Calculated properties

compound	symmetry	case	method	result	experimental value
Sb2Te3	Pnma	-	PBE+D3(BJ)	a 12.46 Å; lattice parameter b 4.217 Å; c-axis length 12.02 Å; density ρ 6.592 g/cm3; mean NN distance 2.913 Å; average interlayer spacing 6.228 Å	Sb2Te3 (trigonal, R-3m): density = 6.47 g/cm³
Zn₃Cd₃S₄Se₂	P3m1	-	DFT (PBE)	a 4.081 Å; c-axis length 20.14 Å; density ρ 4.686 g/cm3; mean NN distance 2.457 Å; average distance d_avg from Zn to the 4 nearest atoms 2.461 Å	-
stannite-type copper zinc tin sulfide	-	-	DFT (PBEsol)	a 5.374 Å; c-axis length 10.76 Å	a = 5.433, c = 10.837 Å (powder X-ray diffraction)
vanadium oxyphosphate	C2/m	Si atom occupying a P lattice site, on 1 of 4 sublattice sites	DFT (PBEsol)	a 9.019 Å; lattice parameter b 6.229 Å; c-axis length 6.237 Å; mean distance between the dopant and its 4 nearest neighbours 1.640 Å; relative change in mean atomic volume 2.153 %	-
TiWAl4	I-4m2	Hf substituting for Ti, 1 in 4	DFT (PBE)	a 3.972 Å; c-axis length 24.03 Å; mean distance between the dopant and its 12 nearest neighbours 2.860 Å; relative change in mean atomic volume 1.624 %	-
Zr2CS MAX phase	P63/mmc	P substituting for C, 1 in 8	DFT (r2SCAN)	a 3.468 Å; c-axis length 12.22 Å; mean distance between the dopant and its 6 nearest neighbours 2.493 Å; relative change in mean atomic volume 2.493 %	-
calcite-type manganese(II) carbonate	-	Ni atom occupying a Mn lattice site, on 1 of 8 sublattice sites	DFT (PBE)	a 4.783 Å; c-axis length 15.65 Å; mean distance between the dopant and its 6 nearest neighbours 2.129 Å; relative change in mean atomic volume -1.603 %	-
RhCoAl2	P4/mmm	Ni substituting for Rh, 1 in 8	DFT (PBE)	a 4.134 Å; c-axis length 2.943 Å; mean distance between the dopant and its 8 nearest neighbours 2.507 Å; relative change in mean atomic volume -0.644 %	-
Hg₃Cd₃S₅Se	P3m1	-	DFT (r2SCAN)	a 4.214 Å; c-axis length 20.59 Å	-
CdSbS₂Br	C2/m	-	DFT (PBEsol)	a 12.85 Å; lattice parameter b 3.924 Å; c-axis length 9.484 Å	a = 12.938 Å (293.15 K, X-ray diffraction, on the paper's own axes)
HgCdMgS₃	P3m1	Ga atom occupying a Hg lattice site, on 1 of 4 sublattice sites	DFT (r2SCAN)	a 4.125 Å; c-axis length 9.975 Å; mean distance between the dopant and its 4 nearest neighbours 2.313 Å; relative change in mean atomic volume -0.835 %	-
scandium aluminate	R32	Ga atom occupying an Al lattice site, on 1 of 8 sublattice sites	DFT (PBE)	a 5.123 Å; c-axis length 13.76 Å; mean distance between the dopant and its 6 nearest neighbours 2.045 Å; relative change in mean atomic volume 0.847 %	-
Sn₂CuAu	P3m1	Bi atom occupying a Sn lattice site (site 2 of 6), 16.7% Bi-doped	DFT (PBEsol)	a 4.275 Å; c-axis length 15.80 Å; mean distance between the dopant and its 6 nearest neighbours 2.828 Å; relative change in mean atomic volume 2.418 %	-
CdMg3O4	Amm2	Ag substituting for Cd, 1 in 4	DFT (PBEsol)	a 3.295 Å; lattice parameter b 7.920 Å; c-axis length 8.245 Å; mean distance between the dopant and its 4 nearest neighbours 2.185 Å; relative change in mean atomic volume -0.435 %	-
open-framework silicon (Si24)	Cmcm	substitutional P (site 1 of 3), on 1 of 36 sublattice sites	DFT (PBE)	a 3.894 Å; lattice parameter b 10.65 Å; c-axis length 12.66 Å; mean distance between the dopant and its 4 nearest neighbours 2.355 Å; relative change in mean atomic volume -0.471 %	-
Ti₂NiMnO₆	R3	Cr atom occupying a Ni lattice site, on 1 of 4 sublattice sites	DFT (PBE)	a 5.099 Å; c-axis length 14.10 Å; mean distance between the dopant and its 6 nearest neighbours 2.024 Å; relative change in mean atomic volume 0.222 %	-